Simulation summary

We ran revPBE on a sheet of W2S3Se and found that its theoretical minimum direct band gap is 1.742 eV. We ran GW (G₀W₀@PBE) on GeSi2 (space group I-4m2) (uniaxial [001] strain of +2%) and found that its theoretical minimum direct band gap is 1.209 eV. When ordered Ga0.25Al0.75As0.25Sb0.75 (space group Cm) (-2% biaxial strain parallel to (100)) is calculated with HSE06@PBE, the theoretical minimum direct band gap is 1.214 eV. When pyrochlore Pb2Ta2O7 (space group Fd-3m) is calculated with HSE06@PBE, the theoretical minimum direct band gap is 3.140 eV. We ran HSE06@PBE on Hf3ZrO8 (space group Amm2) (+1% uniaxial strain along [001]) and found that its theoretical minimum direct band gap is 6.520 eV. We ran PBEsol on orthorhombic InS (space group Pnnm) (shear strain of +3% between the [100] and [001] directions) and found that its theoretical minimum direct band gap is 1.472 eV. As measured, unstrained InS (orthorhombic, Pnnm) has a smallest direct gap of 2.58 eV (single crystal, 10 K, optical absorption). When palmierite-type Sr3V2O8 (uniaxial [0001] strain of +2.4%) is calculated with LDA, the theoretical minimum direct band gap is 3.711 eV. As measured, unstrained Sr3V2O8 (rhombohedral, R-3m) has an optical gap of 3.85 eV (fundamental absorption boundary, optical absorption). We ran PBE on InGaAlAs3 (space group Imm2) and found that its theoretical minimum direct band gap is 0.266 eV. We ran PBE on LaBrCl2 (space group Pm) (uniaxial [100] strain of +1.5%) and found that its theoretical minimum direct band gap is 4.006 eV. When wurtzite CdS (space group P6_3mc) is calculated with PBE0, the theoretical minimum direct band gap is 2.866 eV. When it is measured, the band gap is 2.5 eV. When TlMgLaMoO6 (space group F-43m) is calculated with PBE0@PBE, the theoretical minimum direct band gap is 3.301 eV. When cubic SrTiO3 (space group Pm-3m) (started as Pmmm) is calculated with PBEsol, the theoretical minimum direct band gap is 2.168 eV. Measurements on it find a smallest direct gap of 3.75 eV (cubic perovskite, Γ-Γ). When KAg2PS4 (space group I-42m) is calculated with r²SCAN, the theoretical minimum direct band gap is 2.020 eV. We ran LDA on CdI2-type HfS2 (+1% biaxial strain parallel to (0001)) and found that its theoretical minimum direct band gap is 1.621 eV. When Na3VO4 (space group I-42m) (+2.4% biaxial strain parallel to (001)) is calculated with GW (G₀W₀@PBE), the theoretical minimum direct band gap is 6.691 eV. We ran PBE on ordered Sc0.875In0.125N (space group C2/m) (+0.5% biaxial strain parallel to (010)) and found that its theoretical minimum direct band gap is 0.473 eV. We ran LDA on a two-dimensional crystal of Cd2ZnCl6 and found that its theoretical minimum direct band gap is 4.066 eV. We ran HSE06@PBE on ordered Ba0.5Ca0.5Hf0.5Zr0.5O3 (space group F-43m) (lattice parameters set to SrCaHfZrO6 values) and found that its theoretical minimum direct band gap is 5.328 eV. We ran PBEsol on Cu2Cd3P10 (space group R3m) and found that its theoretical minimum direct band gap is 1.058 eV. We ran HSE06@PBE on NaBaZrBiO6 (space group F-43m) and found that its theoretical minimum direct band gap is 3.195 eV. When a two-dimensional crystal of GeSe is calculated with PBE, the theoretical minimum direct band gap is 1.280 eV. When Ag2HgGeS4 (space group I-4) is calculated with PBE0@PBE, the theoretical minimum direct band gap is 2.096 eV. When 3C-SiC (space group F-43m) (+4.5% biaxial strain in the (001) plane, other dimensions held) is calculated with GW (G₀W₀@PBE), the theoretical minimum direct band gap is 5.360 eV. As measured, unstrained SiC (cubic, F-43m) has a smallest direct gap of 6.0 eV (300 K). When HfO2 (space group Pbca) is calculated with HSE06@PBE, the theoretical minimum direct band gap is 5.813 eV. When HfO2 (monoclinic, P21/c) is measured, the smallest direct gap is 5.61 eV (powder, 300 K, diffuse reflectance).